First-principles data

IrSb2 in P21/c, no. 14, (010) surface plane, 9.8 Å slab by r²SCAN -> calculated band gap Eg 0.00 eV [observed: bulk IrSb2 (P21/c): band gap 0.98 eV (polycrystal, from high-temperature transport measurements)]
Sn2Ir2Ba in Fddd, no. 70 by PET-OMAD-S (machine-learned potential) -> frequency of the lowest Γ-point optical mode (negative values denote imaginary frequencies) 27.21 1/cm
InTiHf2C in P2/m, no. 10, Pb incorporated on the In sublattice (PbIn), on 1 of 6 sublattice sites by MS1 (remark: doubtful: it includes the strain energy of another functional's geometry) -> substitution energy E_sub 0.56 eV
Cu2ZnSnS4 in I-42m, Cr substituting for Zn, 1 in 5 by LDA -> M_tot per cell 3.926 μ_B, maximum local spin moment 3.460 μ_B